Eu2ScTaN4 in P2/m; r2SCAN meta-GGA; formation energy: -1.58 eV per atom
hexagonal iron zinc nitride Fe2ZnN in P6_3/mmc; DFT (PBE); density: 7.51 g/cm³; energy above competing phases: 82 meV/atom; cohesive energy: 4.08 eV/atom; states at Fermi level: 0.36 per eV per atom
Ce3Ta2N6 in I4/mmm; r2SCAN meta-GGA; volume: 14.6 Å³ per atom
Ta4Ni2C3 in P4/mmm; r2SCAN meta-GGA; largest atomic moment: 0.10 μB; magnetisation: 0.03 T; size of the spin polarisation at Fermi level: 18 %; lead of parallel spins over the best other order: 1 meV per magnetic atom
monoclinic rubidium iron technetium oxide RbFeTcO5 in C2/m; r²SCAN+U; formation energy: -1.70 eV per atom
monoclinic KHF2 in C2; r2SCAN meta-GGA; volume: 13.4 Å³ per atom [measured: KHF2 (I4/mcm): volume 13.68 Å³/atom (diffraction)]
rhombohedral AlSiSe in R-3m; r²SCAN+rVV10; net magnetic moment: 0.00 μB per atom
TbAl3(BO3)4 in R32; DFT (PBE); volume: 9.3 Å³ per atom [measured: volume 9.06 Å³/atom (100 K, diffraction)]